InAl4P4As (space group R3m), neutral In-on-Al antisite (site 2 of 4), 40-atom cell / r²SCAN / mean outward shift of the defect site's first shell of neighbours 0.129 Å / largest shift of a host atom 0.153 Å
InGaNSb (space group Pmn21), (100) surface, 11.5 Å film / r²SCAN / ionization energy 4.76 eV
tetragonal YPtAg2 (space group I4/mmm) / N12 (remark: doubtful: it includes the strain energy of another functional's geometry) / energy of formation -0.52 eV/atom
tetragonal MnNi2(001) surface (space group I4_1/amd), 10.8 Å film / GGA-PBEsol / net moment 1.46 μB/atom
monoclinic CaTl2Br4 (space group C2/m) / r2SCAN+SOC (remark: doubtful: it includes the strain energy of another functional's geometry) / energy of formation -1.60 eV/atom
trigonal Cs3RbKNaAs2 (space group P3m1) / PET-OMat-S (machine-learned potential) / transverse speed of sound in a polycrystal 1.163 km/s / elastic Debye temperature 110.0 K
rhombohedral Ti2InN(11-20) surface (space group R3m), 7.6 Å film / r2SCAN+SOC (remark: doubtful: it includes the strain energy of another functional's geometry) / surface energy 1.90 J/m2
cubic perovskite SrFeO3 (space group Pm-3m) / r²SCAN / lattice constant a 3.826 Å; vs observed: a = 3.85 Å
Nb2AgF12 (space group P-1), sheet, 1 layer / vdW-DF2 (remark: doubtful: it includes the strain energy of another functional's geometry) / energy of formation -2.89 eV/atom
B2 MnPd, point defect Cd_Pd, 1 in 16 / PBEsol+DMFT (remark: not the ground state) / largest lasting moment of a d shell in the paramagnet 3.973 μB / largest instantaneous moment of a d shell 4.049 μB
BaTa2Se5S (space group Cm) / GGA-PBEsol / hole mass (harmonic mean over directions) 0.314 m_e
CdHgZn3Te5 (space group P1), neutral Hg interstitial, 30-atom cell / HSE06 / theoretical widest gap near the Fermi level 0.985 eV / theoretical gap between filled and empty levels 0.985 eV
Th2S2SeH2, 2D form / GGA-PBEsol / ionization energy 7.13 eV
KCNSe (space group P21/c) / B1WC / theoretical widest gap near the Fermi level 4.781 eV / theoretical gap between filled and empty levels 4.781 eV
trigonal Mg4Pd2Ag3(10-10) surface (space group P-3m1), 15.6 Å film / r2SCAN+D3(BJ)-ATM / work function 4.03 eV
rhombohedral In6Al7(10-11) surface (space group R-3m), 4.8 Å film / HSE06 / density of states within about 0.2 eV of the Fermi level 0.475 states/eV per atom